Within DFT (PBEsol), a Zr dopant on a W site (next to 4 Mo and 4 W) in ordered W0.5Mo0.5 (space group Pmmm) (6.25% Zr) is found to have an a of 3.154 angstrom, a unit-cell parameter b of 4.452 angstrom, a cell length c of 8.921 angstrom, a doped-site bond distance d_avg, averaged over the 8 nearest neighbours of 2.770 angstrom and a change in average atomic volume of 0.789 %.
P substituting for O (3-fold site) in LaSc2RuO6 (space group R3) (1 in 24) was studied in MACE-MPA-0 (machine-learned potential), where its substitutional energy equals 3.96 eV.
The (100) surface of LaPd2Sb2 (space group P4/nmm) (9.3 Å film) was studied in DFT-LDA, where its work function Φ equals 4.40 eV.
Pb4Te2SSe (space group Pmmm) was studied in LDA (VWN) (remark: doubtful: it includes the strain energy of another functional's geometry), where its energy of mixing ΔE_mix (reference states: Pb4S3Se and Pb4Te3Se, both in space group Pmmm) equals 50.32 meV atom⁻¹.
Within GFN1-xTB (tight binding), B2NAs (space group P3m1) is found to have a DOS near E_F (about ±0.4 eV) of 0.025 states/eV per atom and a largest normal-mode wavenumber at the simulation cell's Brillouin-zone center of 919.0 1/cm.
Within DFT (PBE), In substituting for Ni in NiO (space group Fm-3m) (1 in 16) (remark: not the ground state) is found to have an a of 4.264 angstrom, a doped-site bond distance d_avg, averaged over the 6 nearest neighbours of 2.183 angstrom and a change in average atomic volume of 3.732 %.
Within MS2, the (100) face of CeRh2P2 (space group P4/nmm) (8.2 Å film) (remark: doubtful) is found to have a work function Φ of 3.84 eV.
The (100) face of KLaHf2O6 (space group Imm2) (11.7 Å film) was studied in DFT (PBEsol) (remark: doubtful: it includes the strain energy of another functional's geometry), where its γ_surf equals 1.23 J/m².
ordered Sb2Se0.5Te2.5 (space group Cm) was studied in PET-OMat-S (machine-learned potential), where its lowest zone-centre optic mode frequency (negative when imaginary) equals 38.02 1/cm.
A 2D sheet of NiO8ICl (space group R3) (2 layers) was studied in rVV10, where its cleaving energy equals 0.26 J/m².
Mg3Cd5Zn2S6Se4 (space group P1) was studied in PET-OMat-S (machine-learned potential), where its transverse acoustic velocity v_T in polycrystalline form equals 2.145 km/s and its Debye temperature Θ_D from the average sound velocity equals 244.0 K.
B1 hafnium(IV) carbide was studied in r2SCAN meta-GGA, where its average volume per atom equals 12.5 Å³ per atom.
The (001) face of Cr2VAs2I2 (space group C2/m) (12.2 Å film) was studied in SevenNet-l3i5 (machine-learned potential), where its γ_surf equals 0.13 J/m².
Within DFT (PBE), a Te dopant on an As site (next to 4 In) in ordered In0.6Ga0.4As (space group I-4m2) (10% Te) is found to have an a of 4.305 angstrom, a cell length c of 30.60 angstrom, a doped-site bond distance d_avg, averaged over the 4 nearest neighbours of 2.907 angstrom and a change in average atomic volume of 4.162 %.
Within DFT (PBE), a neutral Ge vacancy (site 1 of 2) in Ge5SiN8 (space group I-4) (28-atom cell) is found to have an average outward movement of the atoms coordinating the defect site of 0.048 angstrom and a maximum host-atom displacement of 0.152 angstrom.
A 2D sheet of orthorhombic stannous selenide (space group Pnma) (2 layers) was studied in HSE06 hybrid DFT, where its E_vac − E_CBM equals 3.43 eV. When SnSe (orthorhombic (GeS-type, Pnma)) is measured, the electron affinity is 4.03 eV ((100) face, photoemission plus optical absorption).